Calculated properties

orthorhombic Pb₂AsTaO₆ (space group Amm2)
functional: PBEsol
harmonic mean of the directional hole effective masses: 0.336 mₑ

orthorhombic intermetallic Ba₂Mn₃Ir (space group Ama2)
functional: PBE
net magnetic moment μ: 0.00 μB per atom

thortveitite-type Cd₂As₂O₇ (space group C2/m), -3.6% axial strain in the [001] direction
functional: PBEsol
volume per atom: 13.8 Å³/atom
experiment: unstrained Cd2As2O7 (C2/m): volume 13.55 Å³/atom (293 K, diffraction)

tetragonal Cu₂HgAgLa₄Sb₈ (space group I4̄2m)
functional: PET-MAD-S 1.6 (machine-learned potential)
volume per atom: 26.1 Å³/atom

cubic cesium lead chloride (CsPbCl₃) (space group Pm3̄m), lattice parameters set to CsPbBr₃ values
functional: PET-OMat-S (machine-learned potential)
Hill shear modulus: 7.21 GPa
VRH-averaged elastic modulus E: 17.48 GPa
elastic stiffness c11: 23.73 GPa
elastic stiffness c12: 3.35 GPa
elastic stiffness c44: 5.70 GPa
VRH Poisson's ratio: 0.213
experiment: unstrained CsPbCl3 (cubic perovskite, Pm-3m): shear modulus 5.67 GPa (single crystal, 323 K, isotropic Hill average from single-crystal elastic constants, ultrasonic pulse), Poisson's ratio 0.373 (323 K, Hill average of single-crystal constants, pulse ultrasonic elastic constants)

orthorhombic vanadium niobium tantalum oxide (VNb₂TaO₈) (space group Cmm2)
functional: SCAN
net magnetic moment μ: 0.33 μB per atom

monoclinic lanthanum cobalt ruthenium oxide (La₂CoRuO₆) (space group P2₁/c)
functional: r2SCAN
net magnetic moment μ: 0.10 μB per atom

orthorhombic intermetallic TaRuIrCo (space group Pmmm)
functional: LAK
volume per atom: 14.3 Å³/atom

monoclinic ordered WS₀.₇₅Se₁.₂₅ (space group Cm), (100) in-plane biaxial strain of -1.5%
functional: GFN1-xTB (tight binding)
computed minimum direct band gap: 1.506 eV

SnHfO4 (space group Cmmm)
functional: LDA
computed VBM–CBM gap: 2.48 eV

orthorhombic ordered Ge₀.₂₅Si₀.₇₅ (space group Fmm2), -1.5% axial strain in the [001] direction
functional: PBEsol
longest Ge–neighbour distance in the first coordination sphere: 2.429 Å
mean ε_trans: 0.480 %

GaAlBAs3 (space group C2221)
functional: PBE
ΔE_f: -0.18 eV per atom

CrTaO4 (space group Cmmm), -1% biaxial strain in the (001) plane
functional: PBEsol+U
maximum local spin moment: 2.706 μ_B

tetragonal rhenium molybdenum oxide (ReMoO₆) (space group P4/nmm)
functional: PBE
remark: doubtful
mean density of states in a window of roughly ±0.4 eV centred on E_F: 0.154 states/eV per atom

tetragonal Nb₃TiCN₃ (space group P4/mmm), (001) in-plane biaxial strain of -2%
functional: r2SCAN
remark: doubtful
strain energy per atom: 19.70 meV/atom

monoclinic ordered Sn₀.₁₂₅Ge₀.₆₂₅Si₀.₂₅ (space group Cm)
functional: PBE
computed VBM–CBM gap: 0.00 eV

CrFeNiZn (space group P4mm)
functional: PBEsol
mean density of states in a window of roughly ±0.2 eV centred on E_F: 1.369 states/eV per atom
Fermi velocity averaged over the Fermi surface: 1.703 10⁵ m/s
spin polarization near E_F: -5.06 %
maximum local spin moment: 2.593 μ_B

trigonal ordered Sn₀.₅Si₀.₁₂₅Ge₀.₃₇₅ (space group P3m1), (0001) in-plane biaxial strain of -1.5%
functional: PBEsol
ε_⊥ (normal to the (0001) plane): 0.716 %

ScGd (space group Pm-3m)
functional: LDA
remark: not the ground state
mean density of states in a window of roughly ±0.2 eV centred on E_F: 1.477 states/eV per atom
Fermi velocity averaged over the Fermi surface: 3.131 10⁵ m/s
spin polarization near E_F: 2.61 %
maximum local spin moment: 6.820 μ_B

trigonal intermetallic BaMg₂Bi₂ (space group P3̄m1)
functional: LDA
lattice parameter along the a axis: 4.811 Å
cell length c: 8.108 Å
density: 6.169 g/cm^3
average nearest-neighbor distance: 3.041 Å
experiment: a = 4.86, c = 8.22 Å (diffraction), density 5.95 g/cm³ (Al2CaSi2 type, X-ray density)

monoclinic hafnium tin nitride (Hf₅SnN₆) (space group C2/m), (010) in-plane biaxial strain of -2.4%
functional: MACE-MPA-0 (machine-learned potential)
volume per atom: 11.8 Å³/atom

CrPCl, atomically thin sheet, +3% in-plane uniaxial strain perpendicular to the shortest lattice vector, other dimensions fixed
functional: WC
remark: doubtful
VBM depth below vacuum: 6.19 eV

Co4GeSi3 (space group R3), +0.75% biaxial strain in the (0001) plane
functional: PBE
volume per atom: 11.4 Å³/atom

tetragonal ordered Hf₀.₂₅Ti₀.₇₅N (space group P4/mmm)
functional: PBE
lattice parameter along the a axis: 3.075 Å
cell length c: 8.658 Å
density: 7.669 g/cm^3
average nearest-neighbor distance: 2.106 Å
shortest center-to-vertex distance in the Ti coordination polyhedron: 2.044 Å
longest Ti–neighbour distance in the first coordination sphere: 2.285 Å